Calculated properties

Mg2ZnC3N6 [C2/m, #12], 4 GPa | r²SCAN | lattice constant a 5.543 Å | lattice constant b 9.601 Å | lattice constant c 5.027 Å | density 3.119 g/cm³ | mean distance to the nearest neighbour 1.455 Å | shortest distance from N to its first shell of neighbours 1.221 Å
Ni2GeO4 [Fd-3m, #227], 8 GPa | HSE06 | lattice constant a 8.132 Å | density 6.274 g/cm³ | mean distance to the nearest neighbour 1.838 Å | shortest distance from Ni to its first shell of neighbours 2.033 Å | longest distance from Ni to its first shell of neighbours 2.033 Å | change in volume -3.511 %; vs observed: Ni2GeO4 (spinel, Fd-3m) at ambient pressure: a = 8.221 Å
RbRhS2 [R3m, #160] | r²SCAN | lattice constant a 3.692 Å | lattice constant c 21.54 Å | density 4.947 g/cm³ | mean distance to the nearest neighbour 2.615 Å
Pb2Sn2Se3Te [Pmmm, #47] | r²SCAN | lattice constant a 4.364 Å | lattice constant b 6.232 Å | lattice constant c 8.721 Å | density 7.116 g/cm³ | mean distance to the nearest neighbour 3.059 Å | mean distance from Se to its 6 nearest neighbours 3.079 Å
GeBi2S4 [R-3m] | r2SCAN+rVV10 | lattice constant a 3.958 Å | lattice constant c 37.58 Å | density 6.046 g/cm³ | mean distance to the nearest neighbour 2.720 Å
RbNaMgO2 [C2/c], at 15 GPa | r²SCAN | lattice constant a 6.298 Å | lattice constant b 9.546 Å | lattice constant c 5.218 Å | density 4.121 g/cm³ | mean distance to the nearest neighbour 2.117 Å | shortest distance from Mg to its first shell of neighbours 1.897 Å
Ca4N2ClI [P-6m2, #187] | HSE06 | lattice constant a 3.725 Å | lattice constant c 13.93 Å | density 3.480 g/cm³ | mean distance to the nearest neighbour 2.632 Å | shortest distance from Ca to its first shell of neighbours 2.464 Å | longest distance from Ca to its first shell of neighbours 2.466 Å
TiAgAl2 [P4mm, #99] | r²SCAN | lattice constant a 2.968 Å | lattice constant c 7.381 Å | density 5.356 g/cm³ | mean distance to the nearest neighbour 2.722 Å
Hf2TiTe3H6 [Cm, #8] | PBEsol | lattice constant a 6.027 Å | lattice constant b 10.45 Å | lattice constant c 5.279 Å | density 8.575 g/cm³ | mean distance to the nearest neighbour 2.175 Å | β of the conventional cell 112.4 °
TiPtSi [Pnma, #62] | r²SCAN | lattice constant a 6.356 Å | lattice constant b 3.795 Å | lattice constant c 7.351 Å | density 10.15 g/cm³ | mean distance to the nearest neighbour 2.470 Å | shortest distance from Pt to another atom 2.387 Å; vs observed: a = 6.336, b = 3.802, c = 7.337 Å (powder XRD, on the paper's own axes)
tetragonal LaVO4, +1% axial strain in the [001] direction | PBEsol | lattice constant a 7.405 Å | lattice constant c 6.558 Å | density 4.689 g/cm³ | mean distance to the nearest neighbour 1.838 Å | shortest distance from V to its first shell of neighbours 1.716 Å | longest distance from V to its first shell of neighbours 1.716 Å; vs observed: unstrained LaVO4 (I41/amd): a = 7.457, c = 6.548 Å (powder)
HfMoGa [P4/nmm] | r²SCAN | lattice constant a 3.756 Å | lattice constant c 7.389 Å | density 10.96 g/cm³ | mean distance to the nearest neighbour 2.701 Å | mean distance from Mo to its 8 nearest neighbours 2.674 Å
BaZrO3 [I4/mcm, #140] | HSE06 | lattice constant a 5.927 Å | lattice constant c 8.386 Å | density 6.235 g/cm³ | mean distance to the nearest neighbour 2.261 Å | mean distance from Zr to its 6 nearest neighbours 2.097 Å; vs observed: BaZrO3 (perovskite type, Pm-3m): density 6.232 g/cm³ (X-ray cell volume)
SnSi3 [P3m1, #156], -2% axial strain in the [0001] direction | r²SCAN | lattice constant a 4.037 Å | lattice constant c 6.555 Å | density 3.643 g/cm³ | mean distance to the nearest neighbour 2.406 Å | shortest distance from Si to its first shell of neighbours 2.337 Å | longest distance from Si to its first shell of neighbours 2.572 Å
gamma-N, 1 GPa | HSE06+D3 (remark: doubtful: two programs disagree under rVV10) | lattice constant a 3.773 Å | shortest distance from N to its first shell of neighbours 1.101 Å | longest distance from N to its first shell of neighbours 1.101 Å | change in volume -14.05 %
NiAg5 [Cmmm, #65], biaxially strained by -0.75% in the (001) plane | r²SCAN | lattice constant a 4.024 Å | lattice constant b 11.85 Å | lattice constant c 4.037 Å | density 10.32 g/cm³ | mean distance to the nearest neighbour 2.778 Å | shortest distance from Ag to its first shell of neighbours 2.777 Å